[r2SCAN] TiNb3N4 (space group Pm-3m): shear modulus = 148 GPa, Young's modulus E = 383 GPa
[r2SCAN] orthorhombic perovskite HoGaO3: shear modulus = 96 GPa, Young's modulus E = 250 GPa
[r2SCAN+rVV10] magnesium zinc selenide MgZn2Se3 (space group Cc, #9): shear modulus = 24 GPa, Young's modulus E = 64 GPa
[r2SCAN+rVV10] barium lead manganese sulfide BaPbMnS4 (space group Fdd2, #43): shear modulus = 16 GPa, Young's modulus E = 41 GPa
[r2SCAN] CuPS (space group Pbcn, #60): shear modulus = 45 GPa, Young's modulus E = 116 GPa
[r2SCAN] rhodium copper hydride RhCu3H (space group Imma, #74): shear modulus = 60 GPa, Young's modulus E = 162 GPa
[r2SCAN] rhodium tin telluride RhSnTe (space group P21/c, #14): shear modulus = 59 GPa, Young's modulus E = 149 GPa
[r2SCAN+U+rVV10] CrF5 (space group Pbcm): shear modulus = 11 GPa, Young's modulus E = 27 GPa
[r2SCAN] nickel aluminum germanide Ni6AlGe (space group P4/mmm, #123): shear modulus = 104 GPa, Young's modulus E = 268 GPa
[r2SCAN+rVV10] B1 PbTe: shear modulus = 27.5 GPa, Young's modulus E = 68.6 GPa; vs observed: shear modulus = 22 GPa (cubic, polycrystal, 293 K), Young's modulus = 58 GPa
[r2SCAN] 2H-YCuO2 (space group P63/mmc): shear modulus = 36 GPa, Young's modulus E = 100 GPa
[r2SCAN+rVV10] MgSeO3 (space group Pnma, #62): shear modulus = 65 GPa, Young's modulus E = 160 GPa
[r2SCAN] cesium silver aluminum fluoride Cs2AgAlF6 (space group Fm-3m, #225): shear modulus = 14 GPa, Young's modulus E = 38 GPa
[r2SCAN] scandium hafnium nitride Sc5Hf3N8 (space group R-3m, #166): shear modulus = 182 GPa, Young's modulus E = 435 GPa
[r2SCAN+rVV10] Ge4SiS6 (space group Cc, #9): shear modulus = 8 GPa, Young's modulus E = 20 GPa
[r2SCAN+U] La2MnTiO6 (space group P21/c): shear modulus = 72 GPa, Young's modulus E = 188 GPa
[r2SCAN] tetragonal Mo5Si3 (space group I4/mcm, #140): shear modulus = 131 GPa, Young's modulus E = 337 GPa; vs observed: shear modulus = 126 GPa (single crystal, average of single-crystal elastic constants), Young's modulus = 323 GPa
[r2SCAN+rVV10] CaSb4Te7 (space group P-3m1, #164): shear modulus = 20 GPa, Young's modulus E = 50 GPa
[r2SCAN] CuHg2AlS4 (space group I-4): shear modulus = 24 GPa, Young's modulus E = 64 GPa
[r2SCAN+U] 9R-BaMnO3 (space group R-3m): shear modulus = 68 GPa, Young's modulus E = 170 GPa
[r2SCAN] cubic Sc2O3 (space group Ia-3): shear modulus = 86.8 GPa, Young's modulus E = 225 GPa; vs observed: shear modulus = 90 GPa (cubic, 293 K), Young's modulus = 228 GPa (polycrystal, 99.8% dense, ultrasonic pulse-echo)
[r2SCAN+U] FeZrNbO6 (space group P42nm): shear modulus = 97 GPa, Young's modulus E = 251 GPa
[r2SCAN] intermetallic MgFeIr (space group P4mm, #99): shear modulus = 75 GPa, Young's modulus E = 192 GPa
[r2SCAN+U+rVV10] copper titanium fluoride CuTiF6 (space group P-1, #2): shear modulus = 27 GPa, Young's modulus E = 65 GPa
[r2SCAN+rVV10] Ga4Sn3O12 (space group P-1): shear modulus = 66 GPa, Young's modulus E = 180 GPa
[r2SCAN] cerium chromium boride CeCrB4 (space group Pbam, #55): shear modulus = 196 GPa, Young's modulus E = 442 GPa
[r2SCAN+rVV10] barium silver phosphide BaAgP (space group P63/mmc, #194): shear modulus = 37 GPa, Young's modulus E = 93 GPa
[r2SCAN+rVV10] chalcopyrite MgGeAs2: shear modulus = 29 GPa, Young's modulus E = 75 GPa
[r2SCAN] copper oxide Cu2O (space group Pn-3m, #224): shear modulus = 8 GPa, Young's modulus E = 22 GPa; vs observed: shear modulus = 10.35 GPa (cuprite), Young's modulus = 30.12 GPa (cuprite, 293 K)
[r2SCAN] chalcopyrite BeSiAs2: shear modulus = 64 GPa, Young's modulus E = 153 GPa
[r2SCAN] CuZn2AlSe4 (space group Cm): shear modulus = 29 GPa, Young's modulus E = 77 GPa
[r2SCAN] Sc6Te2Se (space group C2/m, #12): shear modulus = 43 GPa, Young's modulus E = 108 GPa